DFT results

Crystal; Space group; Case; Method; Remark; Total magnetic moment per atom [μB/atom]; experiment
EuIr2Ge2; I4/mmm, tetragonal; in the unit cell of CaIr2Ge2; GGA-PBEsol; -; 1.36; -
wolframite-type NiWO4; -; ε_biax = +1.5% in the (010) plane; r²SCAN; not the ground state; 0.33; -
MnAg3S4; I-42m, tetragonal; -; r2SCAN+SOC; -; 0.25; -
Co2MnSn; Fm-3m; -; GGA-PBEsol; -; 1.25; saturation moment per atom = 1.27 μB (saturation magnetisation)